First-principles data

| Formula | Symmetry | System | Method | Remark | Result | experimental value |
|---|---|---|---|---|---|---|
| Mg11InSe8S4 | P1 | no spin | HSEsol | - | cell volume per atom 25 Å3/atom | - |
| K2HgSe | Fm-3m | - | r²SCAN+rVV10 | - | enthalpy of formation -0.9 eV/atom | - |
| LiWIn26P26 | F-43m | - | r²SCAN+rVV10 | - | largest local moment 3.08 Bohr magnetons; net magnetization 0.00 T; energy gain of the FM state over the most stable alternative spin configuration -6 meV per magnetic atom | - |
| Bi4SnTe7 | P-3m1 | - | rev-vdW-DF2 | - | cell volume per atom 34 Å3/atom | - |
| ZrCl | R-3m | - | r²SCAN+rVV10 | - | cell volume per atom 23 Å3/atom | volume 22.37 Å³/atom (diffraction) |
| Sc14ThN15 | I4/m | - | r²SCAN | - | rigidity modulus 149 GPa; Young modulus 359 GPa | - |
| ScV7O19 | P63mc | - | r²SCAN | - | crystallographic density D_x 2.32 g cm⁻³; formation energy ΔE_cp relative to the most competing phases 32 meV/atom; cohesion energy 5.95 eV/atom | - |
| PdPt3Sc4O14 | R-3m | temperature: 1600 | PET-MAD | - | spread in axial thermal expansivity (largest minus smallest) from 300 to 1600 K, by molecular dynamics with a foundation-model potential 1.3 10⁻⁶/K | - |
| AlAs | - | - | r²SCAN+rVV10 | - | crystallographic density D_x 3.72 g cm⁻³; formation energy ΔE_cp relative to the most competing phases -608 meV/atom; cohesion energy 4.01 eV/atom | density 3.76 g/cm³ (zincblende), cohesive energy 3.78 eV per atom |
| W3Mo2O15 | P21/m | - | HSE | - | calculated lowest direct bandgap 3.57 eV; calculated band gap including spin-orbit coupling 2.60 eV | - |
| Ti2TaC3 | Immm | (001) surface | r²SCAN | - | γ_surf 1.7 J/m² | - |
| Pb15PdS32 | I4 | - | HSE | - | magnetization M 0.0 μ_B/atom | - |
| AgAlF6 | R-3 | - | r²SCAN | - | cell volume per atom 12 Å3/atom | - |
| Sb2As2Te3 | P-3m1 | - | r²SCAN+rVV10 | - | calculated band gap 0.0 eV | - |
| Cu2Ti3O8 | C2/m | - | r²SCAN+U | - | enthalpy of formation -2.5 eV/atom | - |
| Ca2As | I4/mmm | - | r²SCAN+rVV10 | - | cell volume per atom 27 Å3/atom | - |
| Na2VSi2O7 | C2/c | - | r²SCAN+U | the magnetic order is undecided | largest local moment 0.81 Bohr magnetons; net magnetization 0.09 T; energy gain of the FM state over the most stable alternative spin configuration 0.0 meV per magnetic atom | - |
| V6Cd3C4 | P-31m | - | r²SCAN | - | calculated band gap 0.0 eV | - |
| Li2BaO2 | P4/mbm | - | HSE | - | calculated band gap 3.8 eV | - |
| AlB2 | P6/mmm | - | r²SCAN+rVV10 | - | cell volume per atom 8 Å3/atom | - |
| Cu2SiSe3 | Cc | - | r²SCAN | - | cell volume per atom 21 Å3/atom | - |
| Co15Ge2Si3 (001) | Immm | slab: large | r²SCAN | - | E_ads(O) from r2SCAN 0.22 eV | - |
| Cd2Cr3IrS8 | R-3m | - | r²SCAN | - | enthalpy of formation -0.9 eV/atom | - |
| NiW2O6 | P42/mnm | - | r²SCAN | - | compression modulus 235 GPa | - |
| CsNi12AlTi2O18 | C2/m | - | r²SCAN+U | - | crystallographic density D_x 5.37 g cm⁻³; formation energy ΔE_cp relative to the most competing phases 56 meV/atom | - |
| Pd5Zn21 | Fmm2 | - | r²SCAN | - | rigidity modulus 62 GPa; Young modulus 159 GPa | - |
| Ir4SnSb3 | R3 | (10-11) surface | r²SCAN | - | γ_surf 0.7 J/m² | - |
| LaAu2Al2 | P4/nmm | - | r²SCAN | - | enthalpy of formation -0.8 eV/atom | - |
| MgCuP | F-43m | - | a learned potential, on slabs that it relaxed and DFT didn't | - | mean surface energy γ of the equilibrium morphology (slabs relaxed by ML force field, not by DFT) 0.97 J/m²; Wulff area fraction of the main facet family from slabs relaxed with a machine-learning potential but not with DFT 58 %; flatness of the equilibrium crystal shape from slabs relaxed with a machine-learning potential rather than DFT 1; elongation of the equilibrium crystal shape from slabs relaxed with a machine-learned potential rather than DFT 1; sphericity Ψ of the Wulff construction from slabs optimized with a machine-learned interatomic potential and not with DFT 0.94 | - |
| CrSn6Ge6Te13 | P1 | - | GGA-PBEsol | - | enthalpy of formation -0.1 eV/atom | - |
| Ca3TeO6 | R3 | - | r²SCAN | - | compression modulus 113 GPa | - |
| ikunolite (Bi4S3) | R-3m | (0001) surface | r²SCAN | on the S side of (0001), O next to Bi, H to S | activation barrier E_a for H2O(ads) dissociation calculated with the r2SCAN functional 1.06 eV; dissociative adsorption barrier of gas-phase H2O (r2SCAN) 0.89 eV; H2O dissociated-state energy with the fragments next to each other (r2SCAN meta-GGA) 0.80 eV; DFT-r2SCAN transition-state energy for bond cleavage in H2O 0.89 eV | - |